Calculated properties

In experiments on BiSbO4 (C2/c), the volume is 12.86 Å³/atom (293 K, diffraction). According to r2SCAN+rVV10, kyawthuite (BiSbO4) in C2/c, #15 has a mean atomic volume of 12.9 A^3/atom.

In experiments on AlAsO4 (P3121), the volume is 13.66 Å³/atom (diffraction). According to r²SCAN, AlAsO4 in Cmcm, #63 has a mean atomic volume of 10.5 A^3/atom.

At the r²SCAN level, CaBa2H6 in P-3m1, #164 shows a mean atomic volume of 16.2 A^3/atom.

In experiments on ZnPt3 (Pm-3m), the volume is 14.75 Å³/atom (diffraction). At the r²SCAN level, ZnPt3 in P2/m, #10 shows a mean atomic volume of 14.8 A^3/atom.